Calculated properties

ordered In0.4Al0.6N (R3m) (-1% biaxial strain in the (0001) plane) was studied in r2SCAN, where its volume equals 12.2 Å³ per atom. ScLa2Y (I-4m2) was studied in PET-MAD-S 1.6 (machine-learned potential), where its volume equals 32.7 Å³ per atom. In experiments on VPt (P4/mmm), the volume is 14.08 Å³/atom (diffraction). B19 VPt (Pmma) was studied in MACE-MPA-0 (machine-learned potential), where its volume equals 14.3 Å³ per atom. Within optB86b-vdW, Zr2PdPt3Al2 (P3m1) is found to have a volume of 17.1 Å³ per atom.